Simulation summary

Crystal & Symmetry & Case & Theory & Remark & Cell volume per atom [Å³ per atom] & expt. \\
\hline
ScInB2O6 & R-3, No. 148 & - & PET-OMat-S (machine-learned potential) & - & 10.6 & - \\
CoCu6Al7 & P2/m, No. 10 & - & r2SCAN+rVV10 & - & 12.5 & - \\
Sc5RhAu4 & P4/mmm, No. 123 & - & SCAN+rVV10 & - & 18.3 & - \\
TiFePt2 & I4/mmm, No. 139 & - & DFT-PBEsol & - & 14.0 & - \\
ordered InSe0.5S0.5 & Cm, No. 8 & - & r2SCAN+D3(BJ) & - & 25.4 & - \\
ScTa3 & Fm-3m, No. 225 & - & AM05 & - & 18.4 & - \\
La2Pt3Ag3 & Amm2, No. 38 & (001) plane strained biaxially by +2.4% & DFT-PBEsol & - & 20.6 & - \\
Pt4SSe6Te & P3m1 & - & HSE06+D3(BJ) & doubtful: it relaxed to a cell whose proportions differ from the given one's by over 8% & 19.2 & - \\
TiWCo4Ag2 & P-4m2, No. 115 & - & MACE-MPA-0 (machine-learned potential) & - & 13.5 & - \\
CoNiCu6 & Cmmm, No. 65 & - & EAM (force field) & - & 12.1 & - \\
Ba2Cu3O5 & Cmmm, No. 65 & - & vdW-DF3-opt2 & - & 15.0 & - \\
NiPd5Si3 & I-4m2, No. 119 & under uniaxial strain of -0.5% in the [100] direction & DFT-r2SCAN & - & 14.8 & - \\
Ag2FeSnS4 & Fmm2, No. 42 & (001) plane strained biaxially by -2% & DFT-PBEsol & - & 21.5 & unstrained Ag2FeSnS4 (I-42m): volume 22.57 Å³/atom (diffraction) \\
Ga3B5N7P & P3m1, No. 156 & - & SG4 & - & 8.5 & - \\
Mo3B4 & Immm, No. 71 & - & r2SCAN+rVV10 & - & 9.6 & - \\
NiCu & Pm-3m & - & DFT (LDA) & - & 10.4 & - \\
In3Ga2PAs4 & Cm, No. 8 & - & DFT-PBEsol & - & 25.3 & - \\
Hf3Cu2AgS8 & R-3m & - & DFT-r2SCAN & - & 20.1 & - \\
Heusler MnCo2Si & - & (001) plane strained biaxially by +0.8% & PET-OMat-S (machine-learned potential) & - & 11.2 & unstrained MnCo2Si (Fm-3m): volume 11.09 Å³/atom (diffraction) \\
Cs2LiRhF6 & P-3m1 & -1% uniaxial strain along [11-20] & PET-MAD-S 1.6 (machine-learned potential) & - & 17.1 & - \\
ZnIrBr6 & P3 & - & DFT-PBEsol & - & 25.7 & - \\
Zr6C & P-31m & - & PET-OMAD-S (machine-learned potential) & - & 20.2 & - \\
Sc3Hf2NbIr6 & Cmmm & - & MACE-MPA-0 (machine-learned potential) & - & 16.9 & - \\
CoNi & R-3m, No. 166 & at 9 GPa & r2SCAN-L & - & 10.3 & - \\
W2Mo2Se3Te5 & P3m1, No. 156 & - & r2SCAN+rVV10 & - & 23.8 & - \\
Sc3AlO & Pm-3m, No. 221 & (111) plane strained biaxially by -3% & DFT-r2SCAN & - & 16.1 & - \\
TiMo & Fd-3m, No. 227 & - & DFT-PBEsol & - & 15.5 & - \\
Ba2WAlO6 & Fm-3m, No. 225 & - & PET-MAD-S 1.6 (machine-learned potential) & - & 12.4 & - \\
V & Im-3m & +1% biaxial strain in the (111) plane & DFT-r2SCAN & - & 13.3 & unstrained V (Im-3m): volume 13.73 Å³/atom (diffraction) \\
Sc5P4Se & Immm & - & DFT-PBEsol & - & 18.4 & - \\
Nb3In & Pm-3n, No. 223 & (001) plane strained biaxially by +2% & DFT-r2SCAN & - & 19.1 & unstrained Nb3In (Pm-3n): volume 18.64 Å³/atom (diffraction) \\
NbNi4 & R-3m, No. 166 & - & DFT-PBEsol & - & 12.0 & - \\